[DFT-PBEsol] YAlF6 [Fm-3m, #225], under biaxial strain of +1.5% in the (001) plane: energy relative to the unstrained cell = 5.553 meV/atom, mean in-plane stress, positive in tension = 3.669 GPa
[WC] ReAlSi [I4mm, #107]: formation energy = -0.49 eV per atom
[HISS] Ge3Bi2S6 [R3m]: computed band gap = 0.00 eV
[DFT (LDA)] C [Fd-3m], +3.38% shear strain between [001] and [110]: computed band gap = 4.04 eV; vs measured: unstrained C (diamond, Fd-3m): band gap 5.33 eV (298 K)
[MVS] CoCu2In2 [P3m1, #156], external pressure of 16 GPa: computed band gap = 0.00 eV
[DFT-HSE06] CdHOBr [P63mc, #186], +4.5% (0001) biaxial strain, out-of-plane dimension fixed: computed smallest direct gap = 2.869 eV
[WC] Sc2SeTe [P63/mmc]: formation energy = -1.41 eV per atom
[rSCAN] CaLaCoGa [F-43m, #216] (remark: not the ground state): computed band gap = 0.00 eV
[DFT-r2SCAN] Cs2O8IBr [I-4m2]: lattice constant a = 5.875 Å, lattice constant c = 14.76 Å, density = 3.915 g/cm³, mean distance to the nearest neighbour = 1.938 Å, shortest distance from I to its first shell of neighbours = 1.774 Å, longest distance from I to its first shell of neighbours = 1.774 Å
[DFT-HSE06] Mg3CuGa3Ge2 [P-62m, #189]: computed band gap = 0.00 eV
[DFT-PBEsol] SrPt2Hg3 [P6/mmm, #191]: volume = 22.0 Å³ per atom
[r2SCANh] Cd5S2Se3 [R3m]: computed smallest direct gap = 1.598 eV
[rSCAN] HfAuIn [P4/nmm] (remark: doubtful: it includes the strain energy of another functional's geometry): energy relative to the F-43m structure = 130.4 meV/atom
[DFT-HSE06] Au2In [I4/mmm, #139]: density of states within about 0.2 eV of the Fermi level = 0.277 states/eV per atom, mean Fermi velocity = 13.41 10⁵ m/s
[AM05] KAuI2 [P63/mmc, #194]: electron effective mass = 0.53 electron masses
[SevenNet-l3i5 (machine-learned potential)] Ga7P6Sb [R3m, #160]: lowest optical phonon at the zone centre (negative if imaginary) = 33.94 cm⁻¹
[optB88-vdW] Cu2GeSe2Te [Imm2, #44] (remark: doubtful: it includes the strain energy of another functional's geometry): formation energy = -0.15 eV per atom
[r2SCAN+D3(BJ)] B11 TiCu, under biaxial strain of -3% in the (110) plane: volume = 13.2 Å³ per atom; vs measured: unstrained TiCu (P4/nmm): volume 14.22 Å³/atom (diffraction)
[DFT-r2SCAN] K3AuI2 [I4/mmm, #139] (remark: without LO-TO splitting): highest zone-center phonon = 122 cm⁻¹
[DFT-PBEsol] MgYIr2Ga2 [P-3m1]: density of states within about 0.2 eV of the Fermi level = 0.298 states/eV per atom, shear modulus (Hill average) = 58.38 GPa, Young's modulus (Hill average) = 150.4 GPa, elastic constant C11 = 247.5 GPa, elastic constant C12 = 105.9 GPa, elastic constant C13 = 74.44 GPa
[r2SCAN+D3(BJ)] TiBrCl2 [P1, #1]: highest zone-centre vibration of the computed cell = 359.8 cm⁻¹, largest spin moment on one atom = 0.852 μB
[DFT-PBEsol] TiN [P63/mmc, #194], P63/mmc starting geometry: resistivity from phonons at 300 K (in the basal plane) = 23.45 μΩ cm, resistivity from phonons at 300 K (along c) = 11.45 μΩ cm, electron-phonon coupling constant λ = 0.698, electrons' mean free path at 300 K = 5.429 nm; vs measured: TiN (phase not stated): resistivity 22 μΩ cm (ceramic, 293 K, sintered body)
[PET-MAD-S 1.6 (machine-learned potential)] InGaAl2Sb2As2 [Cm, #8], +2.4% uniaxial deformation along [010]: volume = 27.5 Å³ per atom
[DFT-r2SCAN] wurtzite BeTe, external pressure of 2 GPa: lattice constant a = 3.946 Å, lattice constant c = 6.523 Å, density = 5.157 g/cm³, mean distance to the nearest neighbour = 2.424 Å, shortest distance from Be to its first shell of neighbours = 2.424 Å, longest distance from Be to its first shell of neighbours = 2.434 Å; vs measured: BeTe (zincblende, F-43m) at ambient pressure: density 5.09 g/cm³ (calculated density)
[DFT-r2SCAN] Y2CoPdC [P4/mmm, #123]: resistivity times mean free path, ρλ (along c) = 7.885 10⁻¹⁶ Ω m²
[DFT-HSE06] NaLaSe2 [R-3m, #166]: formation energy = -1.96 eV per atom
[DFT-PBEsol] Ag10InSn [C2/m, #12]: density of states within about 0.4 eV of the Fermi level = 0.274 states/eV per atom
[DFT-HSE06] In2GaTe2Se [P-3m1], +3% biaxial strain in the (11-20) plane: energy relative to the unstrained cell = 10.98 meV/atom, mean in-plane stress, positive in tension = 2.243 GPa
[DFT-HSE06] NaAuF4 [C2/m, #12]: computed band gap = 4.24 eV
[optB88-vdW] Ca2NiN2 [C2/m, #12]: density of states within about 0.2 eV of the Fermi level = 0.386 states/eV per atom
[r2SCAN+D4] AlSbO4 [P3121, #152]: lowest optical phonon at the zone centre (negative if imaginary) = 29.82 cm⁻¹, mean electronic relative permittivity = 2.854, long-wavelength refractive index (mean over directions) = 1.689, birefringence (extraordinary less ordinary index) = 0.020
[DFT-HSE06] Ca2Mg2AsS2Cl [Imm2, #44]: volume = 21.9 Å³ per atom